Calculated properties

We ran LAK on rhombohedral RuCoSi4 (ruthenium cobalt silicide) in R-3m and found that its DOS within ~0.2 eV of EF is 0.303 states/eV per atom.
When CaTaTe3 in P63/mmc is calculated with GGA-PBE, the enthalpy of formation is -0.55 eV per atom.
When α-Al2O3 in R-3c (at 5 GPa) is calculated with GW (G0W0 from PBE), the calculated minimum direct energy gap is 9.124 eV. Experimentally, Al2O3 (α (corundum), R-3c) at ambient pressure has a band gap of 9.0 eV (approximate value).
We ran GGA-PBE on a sheet of CrTaSe4 and found that its workfunction is 4.99 eV.
When trigonal Al1 As1 In5 P5 in P3m1 (+2.4% uniaxial strain parallel to [1-100]) is calculated with GGA-PBEsol, the V/N is 25.2 A^3/atom.
We ran GGA-PBEsol on tetragonal MgNd intermetallic in P4/mmm ((001)-plane biaxial strain: +2%) and found that its strain along the (001) plane normal is -2.398 %.
When rock-salt CdS in Fm-3m is calculated with MACE-MPA-0 (machine-learned potential) (remark: without LO-TO splitting), the highest phonon wavenumber at q = 0 (without LO–TO splitting) is 123 cm⁻¹. In the lab, CdS (F-43m) shows a highest zone-centre phonon of 246 cm⁻¹ (film, 4.1 nm, 100 K, in situ resonant Raman).
We ran RPBE on orthorhombic Mg10AlAs (magnesium aluminum arsenide) in Amm2 (-1.2% uniaxial strain parallel to [010]) and found that its DOS within ~0.4 eV of EF is 0.383 states/eV per atom.
When orthorhombic Rh3AgB4 (rhodium silver boride) in Pmm2 is calculated with PET-OMAD-S (machine-learned potential) (remark: doubtful: it relaxed to a cell whose proportions differ from the given one's by over 8%), the isotropic shear modulus μ (Hill approximation) is 81.85 GPa and the isotropic Young's modulus in the Voigt–Reuss–Hill (VRH) scheme is 221.2 GPa.
When fcc Sn is calculated with PW91 (remark: doubtful: it includes the strain energy of another functional's geometry), the energy relative to the β-Sn phase is 31.48 meV atom⁻¹.
We ran PET-MAD-S 1.6+D3(BJ) (machine-learned potential) on CuAu-I ordered InGaAs2 and found that its isotropic shear modulus μ (Hill approximation) is 32.12 GPa, its isotropic Young's modulus in the Voigt–Reuss–Hill (VRH) scheme is 81.85 GPa, its elastic constant C11 is 108.8 GPa, its elastic constant C12 is 24.43 GPa, its elastic constant C13 is 46.75 GPa and its elastic constant C33 is 90.46 GPa.
When orthorhombic Nd2Co2Zn3Sn intermetallic in Cmcm is calculated with GGA-PBE, the enthalpy of formation is -0.27 eV per atom.